Computed values

[r2SCAN] MnKO4 [Pnma]: calculated bandgap = 2.26 eV
[r2SCAN] Pt3Hf2 [I4/mmm]: net spin moment = 0.00 Bohr magnetons per atom
[G0W0 with the Bethe-Salpeter equation (from r2SCAN)] geikielite (TiMgO3) [R-3]: calculated optical bandgap at the G0W0/BSE level = 4.83 eV, G0W0-BSE energy of the first direct exciton = 4.85 eV, calculated Eb of the optical-gap exciton = 1.08 eV; vs measured: band gap 3.7 eV (geikielite)
[HSE06] Sb2Te2Se [R3m]: calculated direct band gap = 0.30 eV; vs measured: Sb2Te2Se (alloy, R-3m): band gap 0.38 eV (4.2 K, infrared transmission)